Within BLYP, CdMg₃O₄ (space group Pm-3m, cubic) ((001)-plane biaxial strain: -2%) is found to have a ΔE vs. the undeformed cell of 7.235 meV atom⁻¹ and an average in-plane stress (tensile positive) of -5.265 GPa.
Within PBE, InSc₂N₃ (space group Immm, orthorhombic) (-3% strain applied along the [010] axis) is found to have an electron band mass of 0.42 m_e.
Within PET-OMat-S (machine-learned potential), CuCo₃ (space group P-3m1, trigonal) ((11-20)-plane biaxial strain: +1.5%) is found to have an atomic volume of 11.3 Å³/atom.
FeLiS₂O₈ (space group C2/m, monoclinic) (at a pressure of 6 GPa) was studied in PBEsol, where its largest S–ligand distance in the first coordination shell equals 1.499 Å and its relative volume variation equals -12.82 %.
Within PET-MAD-S 1.6 (machine-learned potential), TaTiCN (space group Cm, monoclinic) is found to have a Voigt–Reuss–Hill shear modulus of 160.6 GPa, an E_VRH of 397.9 GPa, a Voigt-Reuss-Hill Poisson ratio ν_VRH of 0.239, a polycrystalline P-wave velocity of 6.793 km/s, a speed of sound (shear waves, polycrystal) of 3.980 km/s and a θD from elastic constants of 601.3 K.
CrNbZrN₃ (space group Imm2, orthorhombic) ((001)-plane biaxial strain: -0.75%) was studied in PBEsol, where its N(E) within ~0.2 eV of EF equals 0.455 states/eV per atom, its electron spin polarization in an energy window around EF equals 5.64 %, its maximum spin magnetic moment on a single atom equals 2.260 μB, its ΔE vs. the undeformed cell equals 2.067 meV atom⁻¹ and its average in-plane stress (tensile positive) equals -4.014 GPa.
HfVO4 (space group P21) (spins alternating (010) planes) was studied in PBE, where its ρ equals 7.719 g/cm³ and its average nearest-neighbor distance equals 1.976 Å.
Experiment gives LiNbO3 (R3c) a volume of 10.63 Å³/atom (293 K, diffraction). Within PET-OMat-S (machine-learned potential), lithium niobate (space group P2₁/c, monoclinic) is found to have an atomic volume of 12.6 Å³/atom.
Within LDA, cubic LaAlO₃ (space group Pm-3m, cubic) (+1% strain applied along the [110] axis) is found to have a ΔE vs. the undeformed cell of 1.094 meV atom⁻¹, a uniaxial stress σ (positive in tension) of 3.681 GPa and a hole effective mass (harmonic mean over directions) of 0.883 m_e.
Within MACE-MPA-0 (machine-learned potential), InSbNi₂O₆ (space group R3, rhombohedral) (+2% biaxial (0001) strain at constant perpendicular cell length) is found to have a ΔE vs. the undeformed cell of 11.94 meV atom⁻¹ and an average in-plane stress (tensile positive) of 7.936 GPa.
Al₅Nb (space group P-3m1, trigonal) was studied in PBEsol (remark: doubtful: the k-mesh, or the interpolation on it, may be too coarse), where its cell parameter a equals 2.922 Å and its lattice parameter c equals 26.95 Å.
Sb₂S₂Te (space group I4/mmm, tetragonal) was studied in PBE (remark: doubtful), where its N(E) within ~0.2 eV of EF equals 0.145 states/eV per atom.
Within PBE, Mo₂W₃Si₁₀ (space group Fmmm, orthorhombic) (+3% strain applied along the [100] axis) is found to have a N(E) within ~0.4 eV of EF of 0.124 states/eV per atom.
Al₅GaN₆ (space group P31m, trigonal) was studied in RPBE+D3 (remark: doubtful: it includes the strain energy of another functional's geometry), where its formation energy from the elements equals -1.15 eV per atom.
Within r²SCAN, V₂KO₅ (space group Pmmn, orthorhombic) (remark: doubtful) is found to have a hole effective mass (harmonic mean over directions) of 4.524 m_e.
LaH2F (space group P6/mmm) (+1% uniaxial strain along [11-20]) was studied in WC, where its calculated Eg (direct) equals 2.365 eV.
Within GFN1-xTB (tight binding), tungsten trisulfide (space group Pm-3m, cubic) (at a pressure of 3 GPa) is found to have a calculated band-gap energy of 0.00 eV.
Measurements on unstrained InP (zincblende, F-43m) find a hole mass of 0.6 m_e. Within r²SCAN, ZB indium phosphide (under uniaxial strain of +1.5% in the [110] direction, other dimensions fixed) is found to have a hole effective mass (harmonic mean over directions) of 0.157 m_e, a ΔE vs. the undeformed cell of 2.139 meV atom⁻¹ and a uniaxial stress σ (positive in tension) of 1.787 GPa.
Within MACE-MPA-0 (machine-learned potential), ZrCoN₂Cl (space group F222, orthorhombic) ((001)-plane biaxial strain: +2.4%) (remark: doubtful) is found to have a ΔE vs. the undeformed cell of 4.370 meV atom⁻¹ and an average in-plane stress (tensile positive) of 1.630 GPa.
Ti₂NbHfSi₄ (space group Pmm2, orthorhombic) was studied in PET-MAD-S 1.6 (machine-learned potential), where its atomic volume equals 15.7 Å³/atom.
As measured, Si3N4 (P63/m) has a volume of 10.39 Å³/atom (150 K, diffraction). beta-silicon nitride (P63/m before relaxation) was studied in PBE, where its atomic volume equals 10.7 Å³/atom.
Within r²SCAN, hafnium silicon selenide (space group P4/nmm, tetragonal) (remark: doubtful) is found to have a Voigt–Reuss–Hill shear modulus of 72.38 GPa, an E_VRH of 178.4 GPa, an elastic stiffness constant C11 of 240.4 GPa, an elastic stiffness constant C12 of 76.45 GPa, an elastic stiffness constant C13 of 85.69 GPa and an elastic stiffness constant C33 of 106.1 GPa.
Within PBE, NbBiSr₂O₆ (space group I4/m, tetragonal) is found to have a hole effective mass (harmonic mean over directions) of 0.449 m_e.
cobalt distannide (space group I4/mcm, tetragonal) ((001)-plane biaxial strain: +3%) was studied in PET-OMat-S (machine-learned potential) (remark: without LO-TO splitting), where its highest phonon wavenumber at q = 0 (without LO–TO splitting) equals 205 cm⁻¹.
Nb₅ZrN₆ (space group Cmmm, orthorhombic) was studied in PET-OMAD-S (machine-learned potential), where its atomic volume equals 10.7 Å³/atom.
As measured, PdFe3 (Pm-3m) has a volume of 13.91 Å³/atom (diffraction). Within EAM (force field), PdFe3 (space group Fm-3m) is found to have an atomic volume of 12.3 Å³/atom.
SnZrBa₂O₆ (space group P4/mmm, tetragonal) (under uniaxial strain of +3% in the [001] direction, other dimensions fixed) was studied in LDA, where its electron band mass equals 0.30 m_e.
Within PBEsol, titanium orthosilicate (space group Pmc2₁, orthorhombic) is found to have a Voigt–Reuss–Hill shear modulus of 22.67 GPa and an E_VRH of 45.65 GPa.
Within LDA, NbTa₃O₁₀ (space group Pm, monoclinic) is found to have an atomic volume of 16.6 Å³/atom.
Nb₄CN₃ (space group Fmm2, orthorhombic) was studied in PBEsol, where its atomic volume equals 10.8 Å³/atom.
When CdS (F-43m) is measured, the band gap is 2.4 eV (zincblende, 300 K, direct). Within r²SCAN, hawleyite (cadmium sulfide) is found to have a calculated band-gap energy of 1.49 eV.
HfZr2SiO8 (space group C222) was studied in PBE, where its electron band mass equals 0.88 m_e.